Calculated properties

magnesium cadmium zinc oxide (MgCdZn<sub>2</sub>O<sub>4</sub>) (I-4m2, #119)
functional: TASK
electron effective mass: 0.26 m_e

sodium zinc tin selenide (Na<sub>2</sub>ZnSnSe<sub>4</sub>) (Fmm2, #42)
functional: HSE
theoretical band gap: 1.72 eV

Ti<sub>4</sub>RuFe<sub>3</sub> intermetallic (I4/mmm, #139)
functional: v2-sregTM
remark: doubtful: the average over energy may be far from the value at the Fermi level itself, and can even change the other way
density of states within about 0.4 eV of the Fermi level: 0.349 states/eV per atom

Mn2FeSn (P4/mmm)
functional: MACE-MPA-0 (machine-learned potential)
remark: without LO-TO splitting
highest zone-center phonon: 205 cm-1

cesium rubidium tungsten oxide (CsRbWO<sub>4</sub>) (I-4, #82)
functional: GGA-PBEsol
shear modulus (Hill average): 2.45 GPa
Young's modulus (Hill average): 7.01 GPa
elastic constant C11: 24.26 GPa
elastic constant C12: 15.97 GPa
elastic constant C13: 14.04 GPa

413 MAX phase Ti<sub>4</sub>AlN<sub>3</sub>, (0001) biaxial strain, ε = -1.2%
functional: MACE-MPA-0 (machine-learned potential)
volume: 11.1 Å³/atom
experiment: unstrained Ti4AlN3 (P63/mmc): volume 11.33 Å³/atom (diffraction)

PbO (lead(II) oxide) (Fm-3m, #225)
functional: r²SCAN
bulk modulus: 100 GPa
experiment: PbO (massicot, Pbcm): bulk modulus 22.7 GPa (single crystal, isothermal, single-crystal XRD compression)

Zn<sub>6</sub>S<sub>4</sub>SeTe (P3m1, #156)
functional: PBEsol+D3(BJ)
theoretical smallest direct gap: 0.158 eV

NaSrTiNbO<sub>6</sub> (F-43m, #216)
functional: HSE
theoretical smallest direct gap: 3.160 eV

BaScB<sub>2</sub>O<sub>6</sub> (R-3, #148), -2% axial strain in the [1-100] direction
functional: SevenNet-0 (machine-learned potential)
energy relative to the unstrained cell: 1.530 meV/atom
uniaxial stress, positive in tension: -1.741 GPa

Nb<sub>2</sub>Mn<sub>3</sub>Co intermetallic (R-3m, #166)
functional: MACE-MPA-0 (machine-learned potential)
bulk modulus: 166 GPa

NbSn intermetallic (I4/mmm, #139), +1.6% axial strain in the [001] direction
functional: r²SCAN
volume: 22.8 Å³/atom

Pt5Ag3 (Amm2), -0.5% biaxial strain in the (001) plane
functional: HSE
density of states within about 0.2 eV of the Fermi level: 0.569 states/eV per atom

MoN (molybdenum mononitride) (I4/mmm, #139), cell parameters taken from CrN
functional: optB86b-vdW
theoretical band gap: 0.00 eV
experiment: unstrained MoN (hexagonal, ordered, P63mc): band gap 0 eV (a metal, no gap)

TiGa<sub>7</sub> intermetallic (Fm-3m, #225), (001) biaxial strain, ε = -1%
functional: PBEsol+SOC
volume: 16.3 Å³/atom

C<sub>9</sub>H<sub>8</sub>BrNO<sub>2</sub> (P-1, #2)
functional: HSE06+D3
volume: 10.6 Å³/atom
experiment: volume 11.08 Å³/atom (296 K, diffraction)

zinc gold antimonide (ZnAuSb) (P6<sub>3</sub>mc, #186), (0001) biaxial strain, ε = -1.5%
functional: r²SCAN
density of states within about 0.2 eV of the Fermi level: 0.377 states/eV per atom

Rb<sub>2</sub>CuPo<sub>2</sub> (Ibam, #72)
functional: PET-MAD-S 1.6 (machine-learned potential)
lowest optical phonon at the zone centre (negative if imaginary): 31.00 cm⁻¹

gallium scandium nitride (GaSc<sub>4</sub>N<sub>5</sub>) (R-3m, #166)
functional: GGA-PBEsol
theoretical smallest direct gap: 1.257 eV

Y2PbSi (Amm2)
functional: MACE-MPA-0 (machine-learned potential)
formation energy: -0.58 eV/atom

Sb8SeS5Te6 (Pm)
functional: r2SCAN+D3(BJ)
remark: doubtful: the gap is so narrow that the bands may be inverted
hole mass (harmonic mean over directions): 0.255 m_e

BiBr<sub>3</sub> (bismuth bromide) (R-3, #148)
functional: MACE-MPA-0+D3(BJ) (machine-learned potential)
volume: 35.5 Å³/atom
experiment: BiBr3 (C2/m): volume 36.37 Å³/atom (diffraction)

TiAgCuAl intermetallic (F-43m, #216)
functional: HSE
theoretical band gap: 0.00 eV

half-Heusler NiMnSb, (001) biaxial strain, ε = +2.25%
functional: WC
density of states within about 0.2 eV of the Fermi level: 0.251 states/eV per atom
mean Fermi velocity: 7.958 10⁵ m/s
spin polarisation near the Fermi level: 95.57 %
largest spin moment on one atom: 3.601 μB
experiment: unstrained NiMnSb (half-Heusler, F-43m): ordered moment 3.85 μB (for Mn, spin moment only, XMCD sum rules)

UNiSb2 (P4/nmm)
functional: PBEsol+SOC
remark: not the ground state
density of states within about 0.2 eV of the Fermi level: 1.453 states/eV per atom
largest spin moment on one atom: 1.263 μB
largest orbital moment on one atom, in size: 2.098 μB

chalcopyrite copper aluminum ditelluride, -1.6% axial strain in the [100] direction
functional: r²SCAN
theoretical smallest direct gap: 1.699 eV
experiment: unstrained CuAlTe2 (I-42d): band gap 2.06 eV

HfAuCuIn intermetallic (F-43m, #216)
functional: LDA
volume: 16.8 Å³/atom

ruthenium titanium oxide (RuTi<sub>2</sub>O<sub>6</sub>) (P312, #149), (0001) biaxial strain, ε = -0.75%
functional: r²SCAN
volume: 10.3 Å³/atom

MoAlO2 (R-3m), at 4 GPa
functional: mBEEF
volume: 10.7 Å³/atom

C<sub>10</sub>H<sub>4</sub>N<sub>2</sub>S<sub>2</sub> (P-1, #2)
functional: PET-OMAD-S+D3(BJ) (machine-learned potential)
lowest optical phonon at the zone centre (negative if imaginary): 67.35 cm⁻¹

Np2Pt2Tl (P4/mbm)
functional: r²SCAN
remark: not the ground state
magnetic moment: 1.53 μB/atom

La4SbP2Se (P2/m)
functional: GGA-PBEsol
density of states within about 0.2 eV of the Fermi level: 0.315 states/eV per atom